Calculated properties

PET-OMat-S (machine-learned potential) run on H2La2SeTe (P-6m2) finished: shear modulus (Hill average) = 41.02 GPa, Young's modulus (Hill average) = 101.0 GPa, elastic constant C11 = 119.9 GPa, elastic constant C12 = 39.14 GPa, elastic constant C13 = 35.80 GPa, elastic constant C33 = 105.5 GPa
HSE06 run on AlRu3Ti2 (P4/mmm), +3.6% biaxial strain in the (001) plane, other dimensions held finished: lowest optical phonon at the zone centre (negative if imaginary) = 106.1 cm⁻¹
PET-OMAD-S (machine-learned potential) run on Y2ZnAl3 (P63/mmc) (remark: without LO-TO splitting) finished: top optical phonon = 363 cm-1
HLE16 run on CuSe3SrY (Cmcm) finished: mean electron mass = 0.75 m_e
PET-MAD-S 1.6 (machine-learned potential) run on NScV2 (Cmmm) finished: lowest optical phonon at the zone centre (negative if imaginary) = 169.5 cm⁻¹
HSE06 run on P2SrZn2 (I4/mmm) (remark: without LO-TO splitting) finished: top optical phonon = 306 cm-1; vs experiment: P2SrZn2 (P-3m1): highest zone-centre phonon = 313 cm⁻¹ (film, Raman)
r2SCAN run on Rh4Cu (I4/m) finished: density of states within about 0.4 eV of the Fermi level = 1.221 states/eV per atom, highest zone-centre vibration of the computed cell = 223.8 cm⁻¹
PET-OMat-S (machine-learned potential) run on ordered Si0.75Ge0.25 (Fm-3m) finished: energy of formation = 0.54 eV/atom